Simulation summary

As measured, LiSi2N3 (Cmc21) has a band gap of 6.4 eV (powder). We ran QSGW with the vertex on LiSi2N3 (Cmc2_1, #36) and found that its band gap by QSGW with the vertex is 7.87 eV and its least direct gap by QSGW with the vertex is 8.28 eV.

We ran QSGW with the vertex on TaAgS3 (Cc, #9) and found that its band gap by QSGW with the vertex is 1.61 eV and its least direct gap by QSGW with the vertex is 1.86 eV.

Measurements on GaSe (β) find a band gap of 2.1 eV (single crystal). Measurements on GaSe (ε, P-6m2) find a smallest direct gap of 2.13 eV (single crystal, 4.2 K, magneto-optical absorption). When GaSe (Pnnm, #58) is calculated with QSGW with the vertex, the band gap by QSGW with the vertex is 1.91 eV and the least direct gap by QSGW with the vertex is 2.43 eV.

We ran QSGW with the vertex on Zr3NS4O17F5 (P1, #1) and found that its band gap by QSGW with the vertex is 6.69 eV and its least direct gap by QSGW with the vertex is 6.73 eV.